DFT results

Compound & Space group & Functional & Atomic volume [Å³/atom] & experiment \\
\hline
NaAuTe & P63/mmc & r²SCAN & 26.6 & volume 25.54 Å³/atom (diffraction) \\